PBEsol predicts that wurtzite GaN (P6₃mc) has an elastic stiffness c33 of 381.5 GPa, an elastic stiffness c44 of 91.08 GPa, a Poisson's ratio (Voigt–Reuss–Hill average) of 0.262, an empirical-model Hv of 16.12 GPa, a polycrystalline P-wave velocity of 7.359 km s⁻¹ and an aggregate shear-wave velocity VS of 4.180 km s⁻¹. When GaN (P63mc) is measured, the C33 is 390 GPa (wurtzite, 298 K), the C44 is 105 GPa (298 K), the Poisson's ratio is 0.23 (wurtzite), the Vickers hardness is 15.1 GPa, the longitudinal speed of sound is 7.8 km/s (from the single-crystal elastic constants) and the transverse speed of sound is 4.444 km/s (single crystal, average of measured single-crystal elastic constants).
PBEsol predicts that Li₃NbS₄ (P-43m) has a Voigt–Reuss–Hill shear modulus of 6.46 GPa, a VRH Young's modulus of 16.32 GPa, an elastic stiffness c11 of 31.57 GPa, an elastic stiffness c12 of 1.46 GPa and an elastic stiffness c44 of 3.36 GPa.
PBE gives Tb₂Co₂₁C₆ (Fm-3m) a cell length a of 10.55 angstrom.
PBE+D3(BJ) predicts that chalcopyrite LiInSe₂ (I-42d) has a me* of 0.21 m_e.